r²SCAN gives Nb3Fe8Al (P3m1) a volume per atom of 13.5 Å³/atom.
r2SCAN0 gives CaHfO3 (R3c) a volume per atom of 12.9 Å³/atom.
r²SCAN predicts that MgBeSi2P4 (I-4) has a volume per atom of 18.8 Å³/atom.
r²SCAN predicts that zinc-blende GaAs (F-43m) has a volume per atom of 22.7 Å³/atom. In the lab, it shows a volume of 22.59 Å³/atom (diffraction).